According to HSE, Ga$_2$SiS (I$\bar{4}$2d, #122) (remark: doubtful: two programs disagree under PBEsol) has a lattice parameter c of 11.26 Å and an average distance from each atom to its closest neighbor of 2.398 Å.
At the r²SCAN+D3(BJ) level, the (100) surface of CsKS (P4/nmm) (10.1 Å film) shows a surface energy γ of 0.34 J/m2.
According to r²SCAN, a neutral In-on-As antisite (next to 1 Ga and 3 In) in In3Ga4P4As3 (R3m) (42-atom cell) (remark: doubtful: the moment doesn't fit the electron count, so bands are partly filled on this k-mesh) has a total magnetization of the cell of 0.667 μB and a largest on-site spin moment of 0.074 μB.
At the HSE level, GeO$_2$ (Pna2$_1$, #33) shows a calculated E$_g$ of 5.67 eV. When GeO2 (rutile, P42/mnm) is measured, the optical gap is 5.35 eV (direct-allowed transition).
According to GGA-PBEsol, a substitutional vanadium impurity at the Ti site in ordered BaZr$_{0.5}$Ti$_{0.5}$O$_3$ (Fm$\bar{3}$m, #225) (1 of 4 replaced) has an energy of substitution of 2.46 eV.
At the HSE level, a substitutional Pb impurity at the Hf site in CrHfCN (P4/mmm, #123) (1 of 8 replaced) shows an energy of substitution of 8.45 eV.
At the r²SCAN level, Sr$_2$TiSnO$_6$ (Fm$\bar{3}$m, #225) shows a Hill-averaged shear modulus G$_H$ of 106.2 GPa, a Hill-averaged Young's modulus of 265.4 GPa, an isotropic Poisson ratio (VRH) of 0.249, a polycrystalline P-wave velocity of 7.459 km/s, a v$_t$ (polycrystal) of 4.309 km/s and a Debye temperature from elastic constants of 610.3 K.
At the PET-OMat-S (machine-learned potential) level, ordered Ta$_{0.25}$Nb$_{0.75}$Sn$_2$ (P422, #89) shows a Hill-averaged shear modulus G$_H$ of 50.39 GPa, a Hill-averaged Young's modulus of 126.7 GPa, a highest Gamma-point phonon wavenumber of the calculated cell of 242.4 cm⁻¹, a mixing enthalpy with respect to I4/mcm TaSn$_2$ and I4/mcm NbSn$_2$ of 1.293 meV/atom, an isotropic Poisson ratio (VRH) of 0.257 and a polycrystalline P-wave velocity of 4.254 km/s.
According to SCAN+rVV10, Fe (P6/mmm, #191) has a density of states within about 0.2 eV of the Fermi energy of 1.130 states/eV per atom, a Fermi-surface average of v$_F$ of 2.474 10⁵ m/s and a largest on-site spin moment of 2.647 μB. Experimentally, Fe (fcc, Fm-3m) has an ordered moment of 0.7 μB (for Fe, metastable fcc phase).
According to GGA-PBEsol, Sr$_3$Mn$_2$NiO$_9$ (P$\bar{3}$m1, #164) has a heat of formation of -2.10 eV/atom.
At the vdW-DF3-opt1 level, a (100)-oriented film of Pd$_2$In$_3$ (with a thickness of about 11 Å) (remark: doubtful) shows a density of states within about 0.2 eV of the Fermi energy of 0.436 states/eV per atom.
According to HSE, the (001) surface of ZrFe4Si2 (P42/mnm) (7.3 Å film) has a calculated E$_g$ of 0.00 eV.
According to r²SCAN, the (110) surface plane of NiBi$_2$ (Pa$\bar{3}$, #205) (6.9 Å thick film) has a work function of 4.10 eV.
At the r²SCAN+D3(BJ) level, a substitutional P impurity at the S site (next to 2 Sc and 1 Ta) in ScTaS$_4$ (P2/m, #10) (1 of 16 replaced) shows a calculated E$_{gap}$ (HOMO-LUMO) of 0.000 eV.
According to PBEsol+DMFT, a neutral Fe antisite on the Ti site in quaternary Heusler TiFeCoSn (32-atom supercell) has a long-time d-shell moment in the paramagnet (maximum over sites) of 2.488 μB and a max. d-shell μ$_{inst}$ of 2.683 μB.
At the PET-MAD-S 1.6+D3(BJ) (machine-learned potential) level, Rb$_2$PdBrCl$_2$I (Amm2, #38) shows an average volume per atom of 34.2 Å^3/atom.
At the GGA-PBEsol level, FeCoPt4Ni2 (I4/mmm) shows an incompressibility of 245 GPa.
At the GGA-PBEsol level, a neutral Sr vacancy (site 1 of 2) in Sr$_2$CaSnTe$_4$ (P2/m, #10) (pure-element reservoirs, 32-atom supercell) shows a formation energy of 4.57 eV.
According to HSE, WSe$_3$O$_{12}$ (R$\bar{3}$, #148) has a calculated E$_g$ of 2.49 eV.
According to rVV10, CdI2 (P-3m1) has a calculated widest gap in the density of states around E$_F$ of 2.010 eV and a calculated E$_{gap}$ (HOMO-LUMO) of 2.010 eV. Measurements on CdI2 (phase not stated) find a band gap of 3.48 eV.
According to WC, wolframite-type InTaO$_4$ has a calculated widest gap in the density of states around E$_F$ of 3.474 eV and a calculated E$_{gap}$ (HOMO-LUMO) of 3.474 eV.
According to r²SCAN, a neutral K vacancy (site 1 of 2) in K$_2$CaSnO$_4$ (P2/m, #10) (32-atom supercell) has a total magnetization of the cell of 0.999 μB and a largest on-site spin moment of 0.117 μB.
According to LDA, a sheet of W2Mo3S9Se (Cm) (1 layer) has a CBM effective mass of 0.41 m₀.
According to GGA-PBEsol, a (100)-oriented film of Sc$_3$SiSe (slab thickness of about 15 Å, surface indexed in the ordered cell) has a work function of 3.14 eV.
At the HSE level, a substitutional Cl impurity at the C site in Zr$_3$AlC$_2$ MAX phase (P6$_3$/mmc, #194) (1 of 12 replaced) shows a density of states within about 0.4 eV of the Fermi energy of 0.269 states/eV per atom.
At the r²SCAN level, UPdIn (P$\bar{6}$2m, #189) shows a density of states within about 0.4 eV of the Fermi energy of 1.095 states/eV per atom, a spin polarisation of the electronic states near the Fermi level of 48.39 % and a largest on-site spin moment of 2.451 μB. Measurements on it find an ordered moment of 1.5 μB (for U).
At the SOGGA level, Fe$_3$Ni (Pm$\bar{3}$n, #223) shows a density of states within about 0.4 eV of the Fermi energy of 1.065 states/eV per atom, a spin polarisation of the electronic states near the Fermi level of -38.36 % and a largest on-site spin moment of 2.483 μB.
According to GGA-PBEsol, Co$_4$Ga (I4/m, #87) has a net magnetic moment μ of 1.04 μ_B/atom.
At the HSE level, the (100) surface of Cd3SnSe4 (I-42m) (15.6 Å film) shows a calculated minimum direct band gap of 0.631 eV.
According to HLE17, KAg$_3$F$_6$ (Cmmm, #65) has a density of states within about 0.4 eV of the Fermi energy of 0.432 states/eV per atom.
According to r²SCAN, the (101) surface plane of tetragonal rutile VO$_2$ (4.8 Å thick film) has a surface energy γ of 1.00 J/m2.
According to GGA-PBEsol, Cs$_4$ClF$_3$ (Pm$\bar{3}$m, #221) has a v$_t$ (polycrystal) of 1.454 km/s and a Debye temperature from elastic constants of 153.8 K.